[TPSS] Au2Pd in C2/m, monoclinic: electronic DOS in a window of about ±0.2 eV centered on the Fermi energy = 0.359 states/eV per atom
[DFT (LDA)] C4H4N6S2 in C2/c, monoclinic, pressure: 8 GPa: theoretical bandgap energy = 3.2 eV
[rev-vdW-DF2] SnPtS2Te2 in P2/m, +1.2% biaxial strain in the (001) plane: theoretical bandgap energy = 0.0 eV
[DFT (PBEsol)] Ge2HfTa2 in P4/mbm, tetragonal, -1% [110] uniaxial strain: cell volume per atom = 17 Å3/atom
[PET-OMat-S (machine-learned potential)] AgCuHfRb2Te4 in C222, orthorhombic, pressure: 2 GPa: cell volume per atom = 32 Å3/atom
[PET-OMat-S (machine-learned potential)] Ru3Ir2PdNi6 in Pmm2: cell volume per atom = 13 Å3/atom
[PBE0-1/3] SrNiBr6 in R-3: theoretical bandgap energy = 2.6 eV
[DFT (r2SCAN)] CeP4Rh4Y3 in C2, monoclinic, under biaxial strain of +1% in the (001) plane: unit-cell parameter a = 5.648 Å, lattice constant b = 14.44 Å, lattice constant c = 5.533 Å, D_calc = 6.934 g/cm^3, mean NN distance = 2.554 Å, shortest center-to-vertex distance in the Rh coordination polyhedron = 2.324 Å
[DFT (PBEsol)] Cl6NaTi2 in P-31m, trigonal (remark: doubtful: it relaxed to a cell whose proportions differ from the given one's by over 8%): Voigt–Reuss–Hill shear modulus = 12.61 GPa, Hill-averaged Young's modulus = 32.48 GPa, elastic stiffness coefficient c11 = 57.53 GPa, elastic stiffness coefficient c12 = 21.36 GPa, elastic stiffness coefficient c13 = 16.38 GPa, elastic stiffness coefficient c33 = 26.27 GPa
[SCAN+rVV10] KS2Yb in P63/mmc, hexagonal: cell volume per atom = 24 Å3/atom [experiment: KS2Yb (R-3m): volume 24.70 Å³/atom (301 K, diffraction)]
[TPSSh] C6F8O4 in P-1, triclinic, pressure: 4.5 GPa: theoretical smallest valence-to-conduction band gap at the same k-point = 4.136 eV
[WC] N3NbTaV in P3m1, trigonal: cell volume per atom = 10 Å3/atom
[optPBE-vdW] TaTi4W5 in P4/mmm, tetragonal: electronic DOS in a window of about ±0.2 eV centered on the Fermi energy = 1.500 states/eV per atom
[PET-OMat-S (machine-learned potential)] BN in F-43m: cell volume per atom = 6 Å3/atom [experiment: volume 5.91 Å³/atom (diffraction)]
[DFT (r2SCAN)] Bi2O6W in Aea2, orthorhombic, under biaxial strain of -3% in the (001) plane: cell volume per atom = 13 Å3/atom [experiment: unstrained Bi2O6W (Pca21): volume 13.55 Å³/atom (diffraction)]
[RS-DDH] BaBrLaO2 in I4mm, tetragonal: theoretical smallest valence-to-conduction band gap at the same k-point = 5.412 eV
[optPBE-vdW] monteponite (CdO), keeping the CaO lattice: bulk modulus B = 109 GPa [experiment: unstrained CdO (Fm-3m): bulk modulus 140 GPa]
[DFT (r2SCAN)] CdO3Zn2 in P3m1, trigonal, under biaxial strain of +2.25% in the (10-10) plane: strain energy = 6.875 meV atom⁻¹, mean in-plane stress (negative in compression) = 3.831 GPa
[SevenNet-l3i5 (machine-learned potential)] CeHgNi in P-62m, hexagonal: bulk modulus B = 72 GPa
[optB88-vdW+SOC] CoLaZn3 in Pm-3m, cubic: electronic DOS in a window of about ±0.2 eV centered on the Fermi energy = 0.793 states/eV per atom, maximum local spin moment = 0.017 μB
[DFT (r2SCAN)] In7Pd3 in Im-3m, cubic, +1.2% [001] uniaxial strain: strain energy = 1.074 meV atom⁻¹, uniaxial stress (tension positive) = 1.373 GPa
[HSE06+D3] C10H8N2 in P21/c, monoclinic, +2% [001] uniaxial strain: theoretical bandgap energy = 4.2 eV
[PET-OMat-S (machine-learned potential)] Sn4PbSe5 in I4/m (remark: without LO-TO splitting): ω_max(Γ) = 124 cm⁻¹
[DFT (PBEsol)] GeHgLi2S2Se2 in Fmm2, orthorhombic: bulk modulus B = 39 GPa